Simulation summary

We ran r²SCAN on Ba3Ag3AlCd2Ge6 (F222, #22) and found that its calculated energy band gap is 0.00 eV.
When HfMn4P2 (P4_2/mnm, #136) is calculated with DFT-LDA, the calculated energy band gap is 0.00 eV.
When the (10-10) surface of RhSn (P63/mmc) (10.1 Å film) is calculated with GGA-PBEsol, the calculated energy band gap is 0.00 eV.
We ran r²SCAN on the Ti2CrCo(110) surface (P4/mmm, #123) (10.4 Å film) (remark: doubtful) and found that its calculated energy band gap is 0.00 eV.
When the NiCu5(100) surface (C2/m, #12) (11.3 Å film) is calculated with r²SCAN, the calculated energy band gap is 0.00 eV.
We ran r2SCAN+SOC on the Hf4ZrC5(110) surface (I4/m, #87) (15.5 Å film) and found that its calculated energy band gap is 0.00 eV.
When the (110) surface of Cr3CN (Cmcm) (5.3 Å film) is calculated with GGA-PBEsol, the calculated energy band gap is 0.00 eV.
We ran HSE on the Nb5In(110) surface (P4/mmm, #123) (7.2 Å film) and found that its calculated energy band gap is 0.00 eV.
When CN (Pnnm, #58) is calculated with DFT-LDA, the calculated energy band gap is 3.80 eV.
When the (101) surface of Ca5Pd4Ag (P4/mmm) (6.9 Å film) is calculated with HSE, the calculated energy band gap is 0.00 eV.
When the Zr6PdSe2(10-10) surface (P-62m, #189) (19.3 Å film) is calculated with HISS, the calculated energy band gap is 0.00 eV.
When the SrInP(100) surface (P4/nmm, #129) (6.4 Å film) is calculated with GGA-PBEsol, the calculated energy band gap is 0.00 eV.
When Al2Ge2O7 (Fd-3m, #227) is calculated with RS-DDH, the calculated energy band gap is 5.32 eV.
When the (001) surface of CaCu2In (Pmma) (7.2 Å film) is calculated with HISS, the calculated energy band gap is 0.00 eV.
We ran GGA-PBEsol on the Y3Rh2Au3(10-10) surface (P-62m, #189) (18.5 Å film) and found that its calculated energy band gap is 0.00 eV.
When CdCuSi2P4 (I-4, #82) is calculated with WC, the calculated energy band gap is 0.00 eV.
We ran r²SCAN on Sc2Zr3Ni2 (C2/m, #12) and found that its calculated energy band gap is 0.00 eV.
We ran HISS on a nanosheet of MoReS3Te (Pm, #6) (5 layers) and found that its calculated energy band gap is 0.00 eV.
We ran HSEsol on the (001) surface of InAlSe2 (C2/c) (12.3 Å film) and found that its calculated energy band gap is 1.60 eV.
When Co8Cu (I4/mmm) is calculated with HSE, the calculated energy band gap is 0.00 eV.
We ran HSEsol on the Ca5Ag4Zn(101) surface (P4/mmm, #123) (10.7 Å film) and found that its calculated energy band gap is 0.00 eV.
When Pt3AuZn2 (P4/mmm) is calculated with r2SCAN+SOC, the calculated energy band gap is 0.00 eV.
We ran r2SCAN+D4 on the chalcopyrite cadmium silicon phosphide(110) surface (18.0 Å film) and found that its calculated energy band gap is 1.36 eV. Experimentally, bulk CdSiP2 (I-42d) has a band gap of 2.2 eV.
We ran optB88-vdW on BaZnSe2 (P4_2/m, #84) and found that its calculated energy band gap is 1.91 eV.